Simulation summary

We ran r²SCAN+rVV10 on Cs3HgCd2P3 [Pmmn] and found that its volume is 29.1 Å³/atom.

When PbZnOF2 [Cmcm] is calculated with r²SCAN+rVV10, the energy of formation is -2.13 eV/atom.

We ran DFT-PBE on Ti2Ni5Pt [I4/mmm] and found that its volume is 12.5 Å³/atom.

We ran DFT-r2SCAN on orthorhombic ScTiSiP [Pmmn] and found that its shear modulus is 73 GPa and its Young's modulus is 182 GPa.

When sulvanite-type copper tantalum telluride is calculated with r²SCAN+D3, the volume is 25.6 Å³/atom.

We ran DD-RSH-CAM with spin-orbit coupling on orthorhombic MgZn2S3 [Imm2] and found that its computed excess of the least direct gap over the band gap by DD-RSH-CAM is 0.00 eV.

When LiHB2O4 [P21] is calculated with DFT-r2SCAN, the energy of formation is -2.26 eV/atom.

We ran DFT-HSE06 on monoclinic Li3Ni2RuO6 [C2/m] and found that its computed band gap is 2.04 eV.

We ran DFT-HSE06 on BeHF [I-4m2] and found that its computed band gap is 7.79 eV.

We ran r²SCAN+rVV10 on orthorhombic Na2BiSb [P212121] and found that its volume is 31.0 Å³/atom.

When orthorhombic KAuSe2 [Pmmm] is calculated with DFT-r2SCAN, the energy of formation is -0.66 eV/atom.

We ran r²SCAN+rVV10 on tetragonal BaPdCl4 [P42/mmc] and found that its volume is 31.2 Å³/atom. Experimentally, BaPdCl4 (Pbcn) has a volume of 27.02 Å³/atom (diffraction).